First-principles data

orthorhombic InVO$_{4}$ by MACE-MPA-0 (machine-learned potential) -> cell volume per atom 14 A^3/atom; vs lab value: volume 13.53 Å³/atom (diffraction)
NiCuAl$_{5}$ [R3m] by r²SCAN+SOC -> electronic density of states near the Fermi level (within about 0.4 eV) 0.359 states/eV per atom
BiSb$_{3}$Se$_{2}$Te$_{4}$ [Pm], nanosheet, 1 layer by PBE+D3(BJ) (remark: doubtful) -> E$_{vac}$ − E$_{CBM}$ 4.1 eV
In3GaTe2Se2 [P3m1], neutral Te vacancy (site 1 of 2), 32-atom cell by HSE06@PBE -> calculated widest gap in the density of states around E$_{F}$ 0.512 eV, calculated energy of the lowest unoccupied state relative to the highest occupied state 0.512 eV
Mg3Lu [Pm-3m], (111) surface, 5.2 Å film by DFT-LDA -> WF 3.9 eV
Sr2ZrTiO6 [I4/m], (100) surface, 5.7 Å film by DFT (PBE) -> calculated band gap E$_{g}$ 3.6 eV
Hf$_{2}$ZrTiSi$_{4}$ [Pm], As atom occupying a Si lattice site (site 1 of 4), 1 in 16 by DFT (PBE) -> cell parameter a 5.224 Å, lattice parameter b 3.768 Å, length of lattice vector c 6.853 Å, average distance from the dopant site to its 9 nearest neighbors 2.715 Å, volume change per atom 0.403 %
WMoSe2Te2 [P-6m2] by rVV10 -> cell parameter a 3.468 Å, length of lattice vector c 13.74 Å
BiSb$_{3}$Te$_{6}$ [Cm] by SevenNet-0+D3(BJ) (machine-learned potential) -> cell volume per atom 32 A^3/atom
Al$_{3}$PAs$_{2}$ [P3m1], neutral Al monovacancy (next to 3 As and 1 P), 24-atom cell, from the pure elements by r2SCAN meta-GGA (remark: doubtful: it includes the strain energy of another functional's geometry) -> formation energy 4.6 eV
zincblende SnGe(110) surface, 8.6 Å film, hydrogen-capped by r2SCAN meta-GGA -> E$_{vac}$ − E$_{CBM}$ 3.6 eV
CaSr$_{3}$(111) surface [Pm$\bar{3}$m], 3.4 Å film by PW91 (remark: doubtful) -> electronic density of states near the Fermi level (within about 0.2 eV) 0.352 states/eV per atom
ScBiO$_{2}$Se [Cmcm] by DFT (PBEsol) -> ρ 7.290 g/cc, ⟨d$_{NN}$⟩ 2.321 Å, cell parameter a 5.337 Å, lattice parameter b 11.79 Å, length of lattice vector c 5.283 Å, average distance between Bi and its 4 nearest neighbours 2.329 Å
IrCu [P-6m2] by MACE-MPA-0 (machine-learned potential) -> elastic stiffness coefficient c$_{44}$ 67.06 GPa, ν (Hill average) 0.333, polycrystalline longitudinal elastic wave velocity v$_{l}$ 4.804 km s⁻¹, transverse elastic wave velocity in the polycrystal 2.404 km s⁻¹, Θ$_{D}$ (elastic) 338.4 K
In$_{2}$Ga$_{4}$Se$_{3}$S$_{3}$ [Cm], nanosheet, 1 layer by PBE+D3(BJ) (remark: doubtful) -> E$_{vac}$ − E$_{CBM}$ 4.2 eV
NbRu2Al [Fm-3m] by DFT-LDA -> cell parameter a 6.091 Å, ρ 9.466 g/cc, ⟨d$_{NN}$⟩ 2.637 Å, shortest interatomic distance 2.637 Å; vs lab value: a = 6.135 Å (diffraction)